Computed values

Q: What does DFT-PBEsol give for OsB [#71]?
A: The density of states within about 0.2 eV of the Fermi level is 0.224 states/eV per atom, the mean Fermi velocity is 7.916 10⁵ m/s, the Drude plasma energy (mean over directions) is 6.150 eV and the resistivity times mean free path, ρλ (mean over directions) is 11.03 10⁻¹⁶ Ω m².

Task: estimate the WC result for alpha-ZrSi.
Answer: volume 17.4 Å³ per atom
Measurements on it find a volume of 17.41 Å³/atom (diffraction).

Q: What does DFT-r2SCAN give for Ta2CoAl3 [R-3m] (+0.5% uniaxial strain along [11-20])?
A: The lowest optical phonon at the zone centre (negative if imaginary) is 111.2 cm⁻¹.

Q: What does EAM (force field) give for MgMoPt<sub>6</sub> [#123]?
A: The elastic constant C44 is 54.95 GPa, the Poisson's ratio (Hill average) is 0.401, the longitudinal speed of sound in a polycrystal is 3.871 km/s, the transverse speed of sound in a polycrystal is 1.571 km/s and the elastic Debye temperature is 212.3 K.

Q: What does DFT-r2SCAN give for ScCd2 [P6/mmm]?
A: The elastic constant C13 is 37.31 GPa, the elastic constant C33 is 102.6 GPa, the elastic constant C44 is 31.79 GPa, the Poisson's ratio (Hill average) is 0.264, the longitudinal speed of sound in a polycrystal is 4.196 km/s and the transverse speed of sound in a polycrystal is 2.375 km/s.

Q: What does HSE03 give for ScAu<sub>4</sub>In [#65]?
A: The density of states within about 0.2 eV of the Fermi level is 0.280 states/eV per atom.

Task: estimate the DFT-PBEsol result for Gd<sub>2</sub>Cu<sub>2</sub>GeSn [#187] (remark: without LO-TO splitting).
Answer: highest zone-center phonon frequency 238 cm⁻¹

Q: What does DFT-HSE06 give for L12 Mn3Ge [Pm-3m] (remark: doubtful)?
A: The lowest optical phonon at the zone centre (negative if imaginary) is 153.2 cm⁻¹.

Q: What does DFT-r2SCAN give for KRbLi<sub>2</sub>ZrTe<sub>4</sub> [#3]?
A: The formation energy is -1.21 eV per atom.

Task: estimate the DFT (LDA) result for InAl<sub>3</sub>O<sub>6</sub> [#8].
Answer: volume 10.3 Å³ per atom

Task: estimate the DFT-r2SCAN result for MnP-type WP (ε<sub>biax</sub> = +2% in the (010) plane).
Answer: lowest optical phonon at the zone centre (negative if imaginary) 111.9 cm⁻¹

Q: What does GFN1-xTB (tight binding) give for CaTi<sub>2</sub>O<sub>5</sub> [#59] (remark: doubtful: it relaxed to a cell whose proportions differ from the given one's by over 8%)?
A: The volume is 9.9 Å³ per atom.